When Zn₂BeSe₂Te [P3m1, No. 156] (under biaxial strain of +2.25% in the (101̄0) plane) is calculated with DFT-PBEsol, the atomic volume is 23 A^3/atom.

We ran DFT-PBEsol on CoPd5 [R32] (-1% biaxial strain in the (0001) plane) and found that its atomic volume is 14 A^3/atom.

We ran GAM on α-niobium hemicarbide [Pnma, No. 62] and found that its atomic volume is 14 A^3/atom.

We ran r²SCAN+D4 on InGa3Al3As7 [R3m] and found that its atomic volume is 23 A^3/atom.

We ran r²SCAN+D4 on BiAsSe₃ [R3m, No. 160] and found that its atomic volume is 26 A^3/atom.

When PtCo₃Fe [P2₁/m, No. 11] (under biaxial strain of -0.75% in the (001) plane) is calculated with PET-OMat-S (machine-learned potential), the atomic volume is 12 A^3/atom.

When Sn2Ge [Fm-3m] is calculated with SevenNet-0 (machine-learned potential), the atomic volume is 28 A^3/atom.

We ran MACE-MPA-0 (machine-learned potential) on W₂TaZrC₄ [C2/m, No. 12] (pressurized to 3 GPa) and found that its atomic volume is 11 A^3/atom.

We ran DFT-r2SCAN on MnFeCo4Ga2 [R3m] (+2.4% biaxial strain in the (11-20) plane) and found that its atomic volume is 12 A^3/atom.

When Zn₅Be₂S₇ [R3m, No. 160] (under biaxial strain of +3% in the (0001) plane) is calculated with DFT-PBEsol, the atomic volume is 19 A^3/atom.

We ran r²SCAN+D3(BJ) on ordered Ga₀.₈₇₅Al₀.₁₂₅Te₀.₂₅Se₀.₇₅ [P3m1, No. 156] (under uniaxial strain of +2% in the [11̄00] direction) and found that its atomic volume is 26 A^3/atom.

We ran DFT-r2SCAN on Ir3PdNi4 [Pmm2] and found that its atomic volume is 13 A^3/atom.

As measured, Sn2Rh (I4/mcm) has a volume of 19.25 Å³/atom (diffraction). When Sn₂Rh [Pnma, No. 62] is calculated with DFT-r2SCAN, the atomic volume is 20 A^3/atom.

We ran DFT-PBEsol on In₃PdIrZr₃ [P6̄, No. 174] and found that its atomic volume is 20 A^3/atom.

When Ag2CuIn [P3m1] (at 8 GPa) is calculated with DFT-r2SCAN, the atomic volume is 16 A^3/atom.

When NaAg3HfTe4 [P-43m] is calculated with DFT-r2SCAN, the atomic volume is 33 A^3/atom.